Benchmark for CsEuSiS4 (P212121)

Volume
- calculated, r²SCAN+rVV10: 27.41 Å³/atom
- expt.: 27.14 Å³/atom (diffraction)